compound, symmetry, system, theory, remark, result, observed
α-Bi2SeO5, Aem2, +4.5% biaxial strain in the (001) plane, LDA, -, "calculated direct gap Eg,dir 2.906 eV", -
In5NP4, "R3m, #160", "uniaxially strained by +3% along [0001], zero transverse strain", r²SCAN, without LO-TO splitting, highest-frequency Γ mode without LO–TO splitting 484 cm⁻¹, -
AlZrZnSn, "Pmmm, #47", -, SOGGA, -, average volume per atom 18.1 Å³/atom, -
Hf2TaN, "Cmmm, #65", constrained to the Hf2ZrN lattice, r2SCAN+SOC, -, N(E) within ~0.2 eV of EF 0.445 states/eV per atom, -
Zr2InZn6, "P6/mmm, #191", -, SG4, -, N(E) within ~0.2 eV of EF 0.520 states/eV per atom, -
CoRh2Ni3Zn6, "Immm, #71", -, r²SCAN, -, average volume per atom 12.1 Å³/atom, -
hexagonal CdTe, -, [11-20]–[1-100] shear strain: +4.5%, B1WC, -, calculated band gap 1.54 eV, "CdTe (P63mc): band gap 1.47 eV (film, UV-Vis absorption)"
Ga3NPBi, "P1, #1", -, HSE, -, N(E) within ~0.4 eV of EF 0.137 states/eV per atom, -
GaAlN2, "R-3m, #166", -, r²SCAN, -, calculated band gap 2.66 eV, -
NaAlAsH, "P6_3mc, #186", -, PBE0, -, incompressibility 38 GPa, -
LuInC3N6, "R3, #146", -, r²SCAN, -, enthalpy of formation -0.45 eV atom⁻¹, -
MgZr2O5, "Cmcm, #63", -, PET-MAD-S 1.6 (machine-learned potential), without LO-TO splitting, highest-frequency Γ mode without LO–TO splitting 733 cm⁻¹, -
Ir4P4Te3S, R3, +1.5% biaxial strain in the (0001) plane, HISS, -, average volume per atom 17.7 Å³/atom, -
La4In4SeS, C2/m, -, HSE, -, enthalpy of formation -1.26 eV atom⁻¹, -
Si2GeSn, "P3m1, #156", -, r2SCAN+SOC, -, N(E) within ~0.2 eV of EF 0.015 states/eV per atom, -
BaPb2I6, "R-3m, #166", -, optB88-vdW, -, enthalpy of formation -1.47 eV atom⁻¹, -
Ge4SSe7, "P3m1, #156", -, rVV10, -, incompressibility 36 GPa, -
CsK2H2F, Immm, -, r²SCAN, -, lattice parameter a 4.066 Å; b lattice parameter 5.304 Å; length of lattice vector c 13.93 Å; crystal density 2.566 g/cc; mean nearest-neighbour distance 2.688 Å; average distance from K to its 5 nearest neighbors 2.667 Å, -
Pt3Pd3Ag3AlIn2, "Cmm2, #35", -, PET-OMat-S (machine-learned potential), -, enthalpy of formation -0.38 eV atom⁻¹, -
BaCu4As2, "R-3m, #166", -, GGA-PBEsol, -, frequency of the lowest Γ-point optical mode (negative values denote imaginary frequencies) 53.22 cm⁻¹, -
HHgCl3, "P-1, #2", external pressure of 3 GPa, PET-MAD-S 1.6+D3(BJ) (machine-learned potential), -, frequency of the lowest Γ-point optical mode (negative values denote imaginary frequencies) 24.77 cm⁻¹, -
SnI3, C2/m, -, HSE06+D3, -, average volume per atom 53.0 Å³/atom, -
In3BP4, "Pmm2, #25", -, GGA-PBEsol, -, electron effective mass 0.29 mₑ, -
PSF3, "Pmn2_1, #31", -, r2SCAN+D4, -, frequency of the lowest Γ-point optical mode (negative values denote imaginary frequencies) 44.33 cm⁻¹; average electronic part of the relative permittivity 2.170; directionally averaged long-wavelength refractive index 1.473, -